Q: What does DFT-r2SCAN give for the (110) facet of Au5Cu6Pd [P4/mmm]?
A: The E_vac − EF is 4.90 eV.

Q: What does r2SCAN+rVV10 give for an interstitial H atom in Mo3CsTe3 [P6_3/m]?
A: The volume occupied by a single inserted H atom is 1.8 Å³ and the Δμ_tot of the cell upon incorporation of a single H atom is 0.00 Bohr magnetons.

Q: What does RPBE give for the (001) surface of TcCu49Ge6 [Pmm2]?
A: The RPBE ΔE_ads(*H) is -0.29 eV, the RPBE adsorption energy of OH is -0.51 eV and the RPBE adsorption energy difference ΔE_H − ΔE_OH is 0.22 eV.

Q: What does DFT-r2SCAN give for Ga2Tl2Ti7B8 [Pmn2_1]?
A: The shear modulus is 112 GPa and the elastic modulus is 273 GPa.

Task: estimate the r2SCAN+rVV10 result for GaNi12Te20Br3 [P-3m1].
Answer: formation energy from the elements -0.29 eV atom⁻¹

Q: What does r2SCAN+rVV10 give for CsZnScS3 [Cmcm]?
A: The area-weighted mean surface energy from the Wulff construction is 0.52 J m-2, the surface area fraction of the dominant form on the equilibrium crystal shape is 45 %, the equilibrium morphology flatness is 1.05, the elongation of the equilibrium morphology is 1.25, the Wulff crystal sphericity is 0.90 and the E_f of a 5 nm nanoparticle is -1.595 eV atom⁻¹.

Q: What does DFT-HSE06 give for Cu2SiSe2S [Cc]?
A: The magnetic moment is 0.00 μB per atom.

Task: estimate the DFT-r2SCAN result for Sn7Mg6O20 [P-1].
Answer: cell volume per atom 11.4 Å³ per atom

Q: What does DFT-r2SCAN give for Cr2AgF7 [Imma]?
A: The cell volume per atom is 14.1 Å³ per atom.

Task: estimate the DFT-r2SCAN result for the (151) facet of TiGeSi [Cmcm].
Answer: E_vac − EF 4.41 eV

Q: What does HSEsol give for Ga15CdAs15Po [Cm]?
A: The theoretical electronic band gap is 0.90 eV.

Task: estimate the DFT-PBEsol result for kotulskite (palladium monotelluride) [P6_3/mmc].
Answer: crystal density 9.24 g/cm³, ΔE vs. competing phases 2 meV atom⁻¹ and density of states at the Fermi level 0.52 per eV per atom
In the lab, it shows a density of 9.18 g/cm³ (kotulskite, nickeline type).

Task: estimate the DFT-r2SCAN result for TaCu3SeS3 [R3m].
Answer: magnetic moment 0.00 μB per atom

Q: What does r2SCAN+rVV10 give for the (110) facet of SbO5As [P2_1/c]?
A: The EA (semi-local DFT) is 5.62 eV and the ionization potential (semilocal DFT) is 8.04 eV.

Q: What does DFT-r2SCAN give for HfSb2O7 [C2/c]?
A: The magnetic moment is 0.00 μB per atom.

Q: What does r2SCAN+U give for infinite-layer FeSrO2 [P4/mmm]?
A: The shear modulus is 68 GPa and the elastic modulus is 170 GPa.

Task: estimate the DFT-r2SCAN result for Ni4CsAs2 [P6_3/mmc].
Answer: magnetic moment 0.00 μB per atom

Q: What does DFT-r2SCAN give for the (10-11) surface of ErPt2Al3 [P6/mmm]?
A: The specific surface energy is 1.74 J m-2.

Q: What does DFT-HSE06 give for Ta2LiO4N [Cmcm]?
A: The theoretical lowest direct bandgap is 3.98 eV.

Q: What does DFT-r2SCAN give for the (103) facet of Al4Cu9Sr [I4/mcm]?
A: The specific surface energy is 1.49 J m-2.

Q: What does DFT-r2SCAN give for AlZn2SbSe2 [Imm2]?
A: The hydrogenic donor binding energy is 15.9 meV, the aB* of a hydrogen-like donor is 42.2 Å and the static permittivity εs in the screened Coulomb potential of a point charge is 10.7.

Q: What does DFT-HSE06 give for TaMgYSrO6 [P-1]?
A: The theoretical lowest direct bandgap is 6.01 eV.

Q: What does r2SCANh give for FeSi-type OsSi [P213]?
A: The cell volume per atom is 13.3 Å³ per atom.
In the lab, OsSi (P213) shows a volume of 13.22 Å³/atom (diffraction).

Q: What does DFT-HSE06 give for CuAlTe2 [I-42d]?
A: The theoretical lowest direct bandgap is 2.27 eV.
When it is measured, the band gap is 2.06 eV (chalcopyrite, 300 K).